Computed values

NbRhPb [F-43m] was studied in r2SCAN, where its heat of formation equals -0.3 eV/atom. orthorhombic HgCs2Te2 [Ibam, No. 72] was studied in PBE, where its heat of formation equals -0.8 eV/atom. orthorhombic Co3B [Pnma, No. 62] was studied in r2SCAN, where its heat of formation equals -0.1 eV/atom. When HBO2 (phase not stated) is measured, the formation enthalpy is -794.25 kJ/mol (298.15 K). monoclinic HBO2 [Cc, No. 9] was studied in r2SCAN, where its heat of formation equals -1.9 eV/atom. Within r2SCAN, tetragonal SnVTi [I4/mmm, No. 139] is found to have a heat of formation of -0.2 eV/atom. Li2LuScO4 [P2/c] was studied in r2SCAN, where its heat of formation equals -3.1 eV/atom. Within r2SCAN, hexagonal TlLa3Ge [P6_3/mmc, No. 194] is found to have a heat of formation of -0.6 eV/atom. Within r2SCAN, monoclinic Ca5Si2N6 [C2/m, No. 12] is found to have a heat of formation of -1.0 eV/atom. Within PBE, monoclinic Ir2Zr2Si [C2/c, No. 15] is found to have a heat of formation of -0.9 eV/atom. monoclinic SbAsO4 [P2_1/m, No. 11] was studied in r2SCAN, where its heat of formation equals -1.4 eV/atom. VFe5AlSi [P4/nmm] was studied in PBE, where its heat of formation equals -0.4 eV/atom. Within r2SCAN, cubic Co2NaO4 [Fd-3m, No. 227] is found to have a heat of formation of -1.3 eV/atom. Experiment gives RbI (Fm-3m) a formation enthalpy of -330 kJ/mol, or -1.7 eV/atom (298 K, thermochemical table). Within r2SCAN, B2 RbI is found to have a heat of formation of -1.7 eV/atom. hexagonal Ni3LaB2 [P6/mmm, No. 191] was studied in PBE, where its heat of formation equals -0.3 eV/atom. Within r2SCAN, Cu7O8 [Fmmm] is found to have a heat of formation of -0.7 eV/atom. orthorhombic Ti4ScSi3 [Cmcm, No. 63] was studied in PBE, where its heat of formation equals -0.8 eV/atom. Eu2YAgSe4 [Cmmm] was studied in r2SCAN, where its heat of formation equals -1.8 eV/atom. orthorhombic ScMgCsSe3 [Cmcm, No. 63] was studied in r²SCAN+rVV10, where its heat of formation equals -1.7 eV/atom. Within r²SCAN+rVV10, rhombohedral Bi6Ca3Te2Cl8 [R-3m, No. 166] is found to have a heat of formation of -1.5 eV/atom. Within r2SCAN, cubic Pb2Ir [Fd-3m, No. 227] is found to have a heat of formation of 0.3 eV/atom. Within PBE, Ti2Si [Pnma] is found to have a heat of formation of -0.6 eV/atom. Within r2SCAN, monoclinic PbCdSr [C2/m, No. 12] is found to have a heat of formation of -0.5 eV/atom. Within r²SCAN+rVV10, tetragonal CaSr2I6 [P4_2/mnm, No. 136] is found to have a heat of formation of -1.9 eV/atom. Within r²SCAN+rVV10, tetragonal TcTaTi [I4mm, No. 107] is found to have a heat of formation of -0.4 eV/atom. Within r2SCAN, trigonal V3BaS6 [P-31m, No. 162] is found to have a heat of formation of -1.4 eV/atom. orthorhombic GaNi5Ca3 [Imma, No. 74] was studied in r2SCAN, where its heat of formation equals -0.2 eV/atom. Within r²SCAN+D4, NH4Br3 [Pnma] is found to have a heat of formation of -0.5 eV/atom. tetragonal Ru4NdKP4 [P4/mmm, No. 123] was studied in r2SCAN, where its heat of formation equals -0.9 eV/atom. Within PBE, rhombohedral Cr3LaO6 [R3, No. 146] is found to have a heat of formation of -2.3 eV/atom. trigonal YbBaP2O6 [P312, No. 149] was studied in r²SCAN+rVV10, where its heat of formation equals -2.9 eV/atom. tetragonal IrPdSe2 [P4_2/m, No. 84] was studied in r2SCAN, where its heat of formation equals -0.1 eV/atom. hexagonal BePtSc [P6_3/mmc, No. 194] (ISPIN = 1) was studied in r2SCAN, where its heat of formation equals -0.9 eV/atom.